At the SevenNet-l3i5 (machine-learned potential) level, AgCo4Pd (F-43m) shows a bulk modulus B of 205 GPa.

At the DFT (PBEsol) level, Y2Pd12BiSb (I4/mmm) shows a volume per atom of 16.5 A^3/atom.

According to HSE06+BSE, TiGeO4 (I-4) (-0.75% biaxial strain in the (001) plane) has an Eb (lowest direct exciton) of 2.241 eV, a first bright exciton energy EX of 4.386 eV and an index of refraction at 589 nm (excitons included) of 1.739.

At the GFN1-xTB (tight binding) level, C3Ge3HfSi5 (P3m1) shows a volume per atom of 16.6 A^3/atom.

According to mBEEF, CaPd5 (F-43m) (in the SrPd5 lattice) has a density of electronic states g(E) within roughly 0.2 eV on either side of the Fermi level of 0.678 states/eV per atom.

According to HSE06+D3, AlGa3S2Se2 (P3m1) (+1.2% axial strain in the [1-100] direction) has a calculated VBM–CBM gap of 2.10 eV.

According to r²SCAN+D3(BJ), C6H8N2O2 (P21/c) (+1% isotropic strain within the (010) plane) has a calculated smallest direct gap of 2.522 eV.

According to SevenNet-0 (machine-learned potential), CoFe5GeMn (P2/m) ((100) in-plane biaxial strain of +3%, no out-of-plane cell relaxation) has a strain energy per atom of 23.67 meV atom⁻¹ and a ⟨σ∥⟩ (tension positive) of 10.09 GPa.

According to DFT (PBEsol), Co8Rh3 (C2/m) has a total magnetic moment per atom of 1.36 μB/atom.

At the DFT (PBEsol) level, Hf2Co7 (C2/m) shows a density of electronic states g(E) within roughly 0.2 eV on either side of the Fermi level of 1.414 states/eV per atom, a spin polarization near EF of -55.09 % and a maximum site-projected spin moment of 1.194 Bohr magnetons.

At the DFT (PBEsol) level, Bi2Pb7 (P-31m) (-2.4% isotropic strain within the (0001) plane) (remark: doubtful: the k-mesh, or the interpolation on it, may be too coarse) shows a density of electronic states g(E) within roughly 0.2 eV on either side of the Fermi level of 0.644 states/eV per atom, a strain energy per atom of 8.419 meV atom⁻¹ and a ⟨σ∥⟩ (tension positive) of -1.916 GPa.

According to PET-OMat-S (machine-learned potential), FeO6Sr2W (Fm-3m) has a volume per atom of 12.9 A^3/atom. In experiments on FeO6Sr2W (P21/c), the volume is 12.57 Å³/atom (diffraction).

At the MACE-MPA-0 (machine-learned potential) level, C6Mo2Si3V (P3m1) shows a ΔHf of 0.01 eV per atom.

According to DFT (r2SCAN), Pt5NiPdSi2 (I-4m2) has a ΔHf of -0.39 eV per atom.

At the hybrid DFT (HSE06) level, Al4BP5 (I-4m2) shows a calculated VBM–CBM gap of 1.78 eV.

At the PET-OMAD-S (machine-learned potential) level, CaCoGe (P4/nmm) (at 6 GPa) shows a volume per atom of 16.9 A^3/atom.